Sr2Pd3Sb4 (strontium palladium antimonide) in P-4m2, no. 115 by PET-OMat-S (machine-learned potential) (remark: without LO-TO splitting) → top zone-centre optical mode 187 cm-1
MnFeSi2 (manganese iron silicide) in P2_1, no. 4 by r2SCAN → volume 11.4 Å³ per atom
Ag2Te2Se in C2/m, no. 12, -4.5% biaxial strain in the (001) plane, other dimensions held by LDA → density of states within about 0.2 eV of the Fermi energy 0.461 states/eV per atom
Nb-Ni compound NbNi5 in C2/m, no. 12 by r²SCAN+rVV10 → density of states within about 0.2 eV of the Fermi energy 0.802 states/eV per atom
C18H10Cl2P2O4 in P2_1/c, no. 14 by HSE06+D3(BJ) → calculated E_gap 0.00 eV
La-Ru-Ni compound LaRu3Ni2 in P6/mmm, no. 191 by PBEsol → volume 15.6 Å³ per atom
Fe3CoPdNi in P4mm by PBEsol+SOC → density of states within about 0.2 eV of the Fermi energy 1.089 states/eV per atom, largest atomic spin magnetic moment 2.841 μ_B, largest orbital moment magnitude on any atom 0.070 μ_B
SrAu2Al2 in P4/nmm by HSE06 → K_0 78 GPa
C6H2F4O2 in P2_1/c, no. 14, at 1.5 GPa by mBEEF → calculated minimum direct energy gap 3.542 eV
Pd-Ni-Sn compound Pd9NiSn2 in P4/mmm, no. 123 by PET-OMat-S (machine-learned potential) → formation energy per atom -0.32 eV atom⁻¹
SnGe3O8 in C2/m, no. 12, +2% uniaxial strain along [100] by r2SCAN → lattice constant a 9.135 Å, lattice parameter b 5.921 Å, length of lattice vector c 4.471 Å, D_calc 6.381 g/cc, ⟨d_NN⟩ 1.903 Å, smallest first-neighbour distance of germanium 1.877 Å
C26H34N4 in P-1, no. 2, at 1 GPa by HSE06+D3 → calculated E_gap 2.37 eV
WInCl6 (tungsten indium chloride) in F-43m, no. 216 by r2SCAN → formation energy per atom -1.02 eV atom⁻¹
Hf-W-Al-Ga compound Hf2WAl2Ga in C2/m, no. 12, +4.5% shear strain between [001] and [010] by PBEsol → density of states within about 0.2 eV of the Fermi energy 0.628 states/eV per atom, E_strain 9.188 meV atom⁻¹, shear component of the stress tensor 3.792 GPa
KTlCa2Br6 (potassium thallium calcium bromide) in R3, no. 146, on the lattice of KTlPb2Br6 by PBEsol → photon energy at which the absorption coefficient reaches 10 μm⁻¹ 4.403 eV, reflectivity R(λ = 589 nm) 10.42 %, refractive index n (λ = 589 nm) 1.954, imaginary refractive index (589 nm) 0.000, refractive index n (λ = 193 nm) 1.624, imaginary refractive index (193 nm) 1.075
GaB2P3 in Imm2 by RPA@r²SCAN → formation energy per atom -0.37 eV atom⁻¹
Fe5Sn in P4/mmm by LDA → density of states within about 0.2 eV of the Fermi energy 0.798 states/eV per atom, DOS spin polarization near E_F -34.04 %, largest atomic spin magnetic moment 2.589 μ_B
Al-Y-Ag compound AlYAg2 in Fm-3m, no. 225 by HSE03 → density of states within about 0.2 eV of the Fermi energy 0.311 states/eV per atom, average v_F 7.876 10⁵ m/s
Pb8S5SeTe2 in P2/m, no. 10, +3% uniaxial strain along [001] by r2SCAN → volume 29.3 Å³ per atom
Rh-Ga compound RhGa2 in P4/mmm, no. 123 by HSEsol → density of states within about 0.2 eV of the Fermi energy 0.335 states/eV per atom, average v_F 9.378 10⁵ m/s
Ta-W compound Ta5W3 in R32, no. 155, +1% uniaxial strain along [0001] by r2SCAN → volume 17.6 Å³ per atom
Hf2Se3 in C2/m, on the lattice of Hf2S3 by r2SCAN → ⟨d_NN⟩ 2.554 Å, avg. NN distance at the Se site (4 neighbors) 2.611 Å
PbCu2O2 (lead copper oxide) in I4_1/amd, no. 141 by PBEsol+U (remark: without LO-TO splitting) → top zone-centre optical mode 595 cm-1
NaTi2O4 (sodium titanium oxide) in Fd-3m, no. 227 by r2SCAN → volume 11.5 Å³ per atom [measured: NaTi2O4 (Pnma): volume = 10.51 Å³/atom (diffraction)]
Co-Pd compound Co4Pd3 in I4/mmm, no. 139 by PET-OMat-S (machine-learned potential) → formation energy per atom 0.02 eV atom⁻¹
Y3Ni3Mg2N2 in R-3m by PBEsol+DMFT → largest paramagnetic-state d-shell local moment at long times 0.058 μ_B, instantaneous d-shell moment (maximum over sites) 0.995 μ_B, quasiparticle mass enhancement 1.146
W3B4 (tungsten boride) in Immm, no. 71 by HSE06 → density of states within about 0.2 eV of the Fermi energy 0.312 states/eV per atom
Mg-La-Pt-Ag compound Mg4La2PtAg in Amm2, no. 38 by r²SCAN+SOC → volume 24.3 Å³ per atom
pseudobrookite Ti2MgO5, +5.4% shear strain between [010] and [100] by PBEsol (remark: doubtful) → effective mass of electrons 1.76 m0
Ru-Co-Ag-Al compound RuCoAg2Al6 in P3m1, no. 156 by r2SCAN → D_calc 5.644 g/cc, ⟨d_NN⟩ 2.498 Å, lattice constant a 4.199 Å, length of lattice vector c 10.36 Å, avg. NN distance at the Ag site (11 neighbors) 2.734 Å
Sr5Se4Te in I4/m, no. 87 by r2SCAN → formation energy per atom -2.29 eV atom⁻¹
CaPdGe (calcium palladium germanide) in P2_1/c, no. 14 by HSE06 → calculated E_gap 0.00 eV